Simulation summary

| Compound | Symmetry | Case | experiment | Method | Calculated bandgap [eV] |
|---|---|---|---|---|---|
| Rh-Cu compound RhCu | Pmmn | - | - | DFT (PBEsol) | 0.00 |
| zincblende indium phosphide | F$\bar{4}$3m | - | band gap = 1.42 eV (Varshni fit to 0 K) | revPBE | 0.39 |
| face-centered cubic lanthanum | - | under biaxial strain of -1% in the (001) plane | unstrained La (fcc, Fm-3m): band gap = 0 eV (a metal, no gap) | DFT (PBEsol) | 0.00 |
| H$_{2}$CdO$_{2}$ | P$\bar{3}$m1 | -2.4% (0001) biaxial strain, out-of-plane dimension fixed | H2CdO2 (P-3m1): band gap = 4.45 eV (nanostructure, 40 nm, optical absorption) | r2SCAN0 | 4.46 |
| Zn$_{2}$SSe | P3m1 | under biaxial strain of +1.6% in the (0001) plane | - | DFT (LDA) | 1.34 |
| zincblende cadmium sulphide | F$\bar{4}$3m | - | band gap = 2.42 eV (sphalerite, 298 K) | AM05 | 1.26 |
| SnSi3 | Fmm2 | - | - | r2SCAN0 | 1.39 |
| B1 calcium selenide | - | +2% (001) biaxial strain, out-of-plane dimension fixed | unstrained CaSe (Fm-3m): band gap = 3.85 eV | r2SCAN+rVV10 | 2.54 |
| calcite-type gallium borate | - | - | - | DFT (r2SCAN) | 4.98 |
| CuAu-ordered GaAlAs2 | P-4m2 | - | - | DFT (r2SCAN) | 1.46 |
| wurtzite cadmium telluride | P6$_{3}$mc | - | CdTe (P63mc): band gap = 1.47 eV (film, UV-Vis absorption) | HSE06@PBE | 1.37 |
| hexagonal hafnium diboride | - | - | band gap = 0 eV (a metal, no gap) | optB88-vdW | 0.00 |
| SrAlGeH | P3m1 | under biaxial strain of +2% in the (0001) plane | - | HSE06@PBE | 0.97 |
| ScAlN2 | P4/nmm | - | - | HSE03 | 1.07 |
| delta-titanium hydride | - | under biaxial strain of -1% in the (001) plane | unstrained TiH2 (Fm-3m): band gap = 0 eV (metallic, no gap) | DFT (PBE) | 0.00 |
| CuAu-ordered GaAlN$_{2}$ | P$\bar{4}$m2 | - | - | HSE06@PBE | 4.16 |
| barium copper sulfide (BaCu$_{2}$S$_{2}$) | I4/mmm | - | BaCu2S2 (phase not stated): band gap = 2.3 eV | PW91 | 0.46 |
| silver mercury iodide (Ag$_{2}$HgI$_{4}$) | P$\bar{4}$2m | - | Ag2HgI4 (I-4): band gap = 2.45 eV (nanostructure, diffuse reflectance) | r2SCANh | 2.02 |
| Rh-In compound RhIn$_{3}$ | Pm$\bar{3}$m | - | - | DFT (PBE) | 0.00 |
| Sn$_{2}$GeSi | P$\bar{4}$m2 | +3% [001] uniaxial strain | - | B3LYP | 0.82 |
| PtRuAgAl | I-4m2 | on the lattice of TiRuAgAl | - | DFT (LDA) | 0.00 |
| CaF2 | Fm-3m | - | band gap = 12.6 eV | GW (G0W0 from PBEsol) | 10.64 |
| c-boron phosphide | - | under 5 GPa | BP (adamantine, F-43m) at ambient pressure: band gap = 2.0 eV (300 K) | GFN1-xTB (tight binding) | 2.05 |
| scandium indium nitride (ScInN$_{2}$) | R$\bar{3}$m | under biaxial strain of +2.4% in the (10$\bar{1}$0) plane | - | DFT (PBE) | 1.69 |